With DFT (PBEsol), we obtain for CsCuBr3 (C2221) a lattice parameter a of 7.515 Å, a b-axis length of 12.60 Å, a length of lattice vector c of 12.50 Å, a ρ of 4.898 g cm⁻³ and an average nearest-neighbor distance ⟨d_NN⟩ of 2.643 Å. When CsCuBr3 (C2221) is measured, a = 7.666, b = 12.776, c = 12.653 Å (diffraction, on the paper's own axes).
With PBE+D3(BJ), we obtain for WVS2Se2 (#156) (lattice fixed to that of WMoS2Se2) a mean density of states in a window of roughly ±0.2 eV centred on E_F of 0.269 states/eV per atom, a spin polarization around the Fermi energy of -35.32 % and a largest local magnetic moment (spin contribution) of 0.738 μ_B.
With MACE-MPA-0 (machine-learned potential), we obtain for CuScO2 (#123) an enthalpy of formation of -1.97 eV atom⁻¹.
With WC, we obtain for KLaV2O6 (#123) a magnetic moment of 0.16 μB/atom.